r²SCAN+D3(BJ) predicts that the silver gold sulfide AgAuS (#11) ((100) biaxial strain, ε∥ = +2%, ε⊥ = 0) (remark: without LO-TO splitting) has a highest phonon wavenumber at q = 0 (without LO–TO splitting) of 315 1/cm.
DFT-PBEsol gives Ca3BeN2O (#123) (remark: without LO-TO splitting) a highest phonon wavenumber at q = 0 (without LO–TO splitting) of 1227 1/cm.
PET-OMat-S (machine-learned potential) predicts that TiAl3-type NbGa3 (uniaxial strain ∥ [001]: +0.8%) (remark: without LO-TO splitting) has a highest phonon wavenumber at q = 0 (without LO–TO splitting) of 235 1/cm.
DFT (r2SCAN) gives Zr2Sn intermetallic (#139) (remark: without LO-TO splitting) a highest phonon wavenumber at q = 0 (without LO–TO splitting) of 204 1/cm.
SevenNet-0 (machine-learned potential) gives MgAl2GeN4 (#121) (remark: without LO-TO splitting) a highest phonon wavenumber at q = 0 (without LO–TO splitting) of 698 1/cm.
SevenNet-0 (machine-learned potential) predicts that Mn3Co intermetallic (#194) (remark: without LO-TO splitting) has a highest phonon wavenumber at q = 0 (without LO–TO splitting) of 306 1/cm.
DFT-PBEsol gives thorianite (ThO2) (uniaxial strain ∥ [111]: -1.5%) (remark: without LO-TO splitting) a highest phonon wavenumber at q = 0 (without LO–TO splitting) of 458 1/cm. Measurements on ThO2 (Fm-3m) find a highest zone-centre phonon of 466 cm⁻¹ (by Raman spectroscopy, on a single crystal).
PET-OMat-S (machine-learned potential) gives Pd2CuAu intermetallic (#123) (remark: without LO-TO splitting) a highest phonon wavenumber at q = 0 (without LO–TO splitting) of 213 1/cm.
PET-OMat-S (machine-learned potential) predicts that Pd2Ni3In3 intermetallic (#189) (remark: without LO-TO splitting) has a highest phonon wavenumber at q = 0 (without LO–TO splitting) of 230 1/cm.
DFT-PBEsol gives Lu6P3TeSe2 (#12) (remark: without LO-TO splitting) a highest phonon wavenumber at q = 0 (without LO–TO splitting) of 346 1/cm.
DFT-PBEsol gives the silver aluminum tin sulfide AgAlSnS4 (#82) (+1.6% equibiaxial strain in (001)) (remark: without LO-TO splitting) a highest phonon wavenumber at q = 0 (without LO–TO splitting) of 442 1/cm.
PET-OMat-S (machine-learned potential) gives CaAg3Ga2 intermetallic (#191) (remark: without LO-TO splitting) a highest phonon wavenumber at q = 0 (without LO–TO splitting) of 192 1/cm.
BEEF-vdW predicts that the barium osmium oxide BaOsO3 (#221) (remark: without LO-TO splitting) has a highest phonon wavenumber at q = 0 (without LO–TO splitting) of 514 1/cm.
PET-MAD-S 1.6 (machine-learned potential) gives ZnSc2O4 (Fd-3m) (remark: without LO-TO splitting) a highest phonon wavenumber at q = 0 (without LO–TO splitting) of 628 1/cm.
hybrid DFT (HSE06) gives LuMoN3 (Ama2) (remark: without LO-TO splitting) a highest phonon wavenumber at q = 0 (without LO–TO splitting) of 963 1/cm.
MACE-MPA-0 (machine-learned potential) gives the barium lanthanum tantalum oxide Ba2LaTaO6 (#148) (uniaxial strain ∥ [1-100]: +2.4%, transverse dimensions constant) (remark: without LO-TO splitting) a highest phonon wavenumber at q = 0 (without LO–TO splitting) of 718 1/cm.
DFT (r2SCAN) gives the indium aluminum oxide InAlO3 (#11) (remark: without LO-TO splitting) a highest phonon wavenumber at q = 0 (without LO–TO splitting) of 799 1/cm.
SevenNet-l3i5 (machine-learned potential) gives Be3Zn3S2Se4 (Cm) (remark: without LO-TO splitting) a highest phonon wavenumber at q = 0 (without LO–TO splitting) of 565 1/cm.
SevenNet-l3i5 (machine-learned potential) predicts that YPdAl2 intermetallic (#63) (remark: without LO-TO splitting) has a highest phonon wavenumber at q = 0 (without LO–TO splitting) of 312 1/cm.
DFT (r2SCAN) gives Nb2Ni3RhAl6 intermetallic (#107) (remark: without LO-TO splitting) a highest phonon wavenumber at q = 0 (without LO–TO splitting) of 368 1/cm.
hybrid DFT (HSE06) predicts that ZrAuGa intermetallic (#216) (remark: without LO-TO splitting) has a highest phonon wavenumber at q = 0 (without LO–TO splitting) of 198 1/cm.
PET-OMat-S (machine-learned potential) predicts that TiO (P-62m) (remark: without LO-TO splitting) has a highest phonon wavenumber at q = 0 (without LO–TO splitting) of 585 1/cm.
DFT (LDA) gives GaSeI (#11) (remark: without LO-TO splitting) a highest phonon wavenumber at q = 0 (without LO–TO splitting) of 288 1/cm.
r²SCAN+D3(BJ)-ATM gives MgGeP2O8 (C2/m) (remark: without LO-TO splitting) a highest phonon wavenumber at q = 0 (without LO–TO splitting) of 1255 1/cm.